Calculated properties

Formula; Space group; Case; Method; Volume [Å³ per atom]; observed
trigonal ordered PtS₁.₅Se₀.₅; P3m1; -; PBE+D3(BJ); 19; -
hexagonal diamond Si; P6₃/mmc; -0.75% biaxial strain parallel to (0001); modified Tersoff (force field); 20; unstrained Si (Fd-3m): volume = 20.02 Å³/atom (298 K, diffraction)